First-principles data

According to DFT (PBEsol), Sb substituting for Sn in Ag2ZnSnTe4 (space group I-4) (1 in 4) has a lattice constant a of 6.355 Å, a lattice constant c of 12.42 Å, a mean distance from the doped site to its 4 nearest neighbours of 2.877 Å and a change in volume per atom of 0.555 %.
At the WC level, a freestanding sheet of boron nitride (BN) (space group Fmm2, no. 42) (1 layer) shows an ionization energy of 5.98 eV.
According to DFT-LDA, a neutral Si vacancy (site 3 of 4) in GeSi₂N₄ (space group Pm, no. 6) (28-atom cell) (remark: doubtful: the moment doesn't fit the electron count, so bands are partly filled on this k-mesh) has a net spin moment of the cell of 2.663 μB and a largest spin moment on one atom of 0.331 μB.
At the DFT (PBEsol) level, the (001) surface of Ni3Al4 (space group C2/m) (4.5 Å film) shows a work function of 4.51 eV.
At the DFT-LDA level, a sheet of YZrCl2 (space group R3m) (2 layers) shows a density of states within about 0.2 eV of the Fermi level of 0.946 states/eV per atom.
At the DFT-LDA level, orthorhombic indium orthovanadate shows a density of 4.899 g/cm³, a mean distance to the nearest neighbour of 1.755 Å, a lattice constant a of 5.673 Å, a lattice constant b of 8.387 Å, a lattice constant c of 6.546 Å and a mean distance from In to its 6 nearest neighbours of 2.136 Å. Experiment gives InVO4 (Cmcm) a = 5.733, b = 8.501, c = 6.559 Å (powder XRD, on the paper's own axes). Experiment gives InVO4 (phase not stated) a density of 4.61 g/cm³ (crystalline phase).
According to DFT-LDA, Sn2GeC3N8 (space group Pm) has a formation energy of 0.38 eV per atom.
At the DFT (PBE) level, a neutral Cu interstitial in rock-salt MgS (space group Fm-3m) (32-atom cell, Mg-rich) (remark: doubtful: it includes the strain energy of another functional's geometry) shows a formation energy of 3.87 eV.
According to r2SCAN+D3(BJ), a freestanding sheet of ordered Hf₀.₄Zr₀.₆S₂ has a theoretical widest gap near the Fermi level of 1.575 eV and a theoretical gap between filled and empty levels of 1.575 eV.
According to DFT (r2SCAN), the (0001) surface of D024 HfPd3 (space group P63/mmc) (11.6 Å film) (remark: doubtful) has a density of states within about 0.2 eV of the Fermi level of 0.207 states/eV per atom.
According to RPBE, the (010) surface of RhSi (space group P21/c) (6.9 Å film) has a work function of 4.42 eV.
According to DFT-LDA, a neutral Ge-on-C antisite in Ge₅Si₂C (space group P3m1, no. 156) (under -0.5% of biaxial strain in the (0001) plane (on the ordered crystal's own axes), 32-atom cell, from the pure elements) has a formation energy of -2.28 eV.
According to DFT (PBE), FeSbAs (space group Pmn2₁, no. 31) (remark: doubtful) has a density of states within about 0.2 eV of the Fermi level of 0.404 states/eV per atom.
At the DFT (PBEsol) level, ordered Mg₀.₄Zn₀.₆O (space group I4̄m2, no. 119) shows an elastic constant C13 of 122.0 GPa, an elastic constant C33 of 157.4 GPa and an elastic constant C44 of 69.55 GPa.
According to DFT-LDA, Zr2Br5Cl3 (space group P1) (remark: doubtful) has a hole mass (harmonic mean over directions) of 1.245 m_e.
According to HSE06@PBE, GaAl2As2P (space group Cm) has a theoretical band gap of 2.12 eV.
At the DFT (PBEsol) level, the (100) delta-NbNi₃ surface (6.3 Å film) shows a work function of 4.80 eV.
At the rev-vdW-DF2 level, a freestanding sheet of orthorhombic germanium(II) selenide (1 layer) shows a formation energy of -0.13 eV per atom.
According to PW91, a freestanding sheet of TaVMoO₈ (tantalum vanadium molybdenum oxide) (remark: doubtful) has an electron affinity of 7.46 eV.
According to DFT (PBE), the (100) ordered Ga₀.₅Al₀.₅N surface (space group Pmn2₁, no. 31) (7.9 Å film) has a mean distance to the nearest neighbour of 1.870 Å, a distance between the film's outermost nuclei of 6.450 Å and a shortest distance between two atoms of 1.797 Å.
According to LDA (VWN), the Ir-Al compound Ir₃Al (space group Pm3̄m, no. 221) has a density of states within about 0.4 eV of the Fermi level of 0.930 states/eV per atom.
According to WC, the (110) BC8 elemental silicon surface (7.0 Å film, hydrogen-capped) (remark: doubtful: it includes the strain energy of another functional's geometry) has a surface energy relative to the bulk and H2 molecules of 0.159 J/m².
At the vdW-DF-cx level, neutral H at an interstitial site in FeNbS₄ (iron niobium sulfide) (space group P6̄m2, no. 187) (24-atom cell, from the pure elements) (remark: doubtful: it includes the strain energy of another functional's geometry) shows a formation energy of 1.17 eV.
At the HSE06@PBE level, the (010) surface of Hf3ZrO8 (space group Immm) (10.3 Å film) shows a theoretical band gap of 4.55 eV.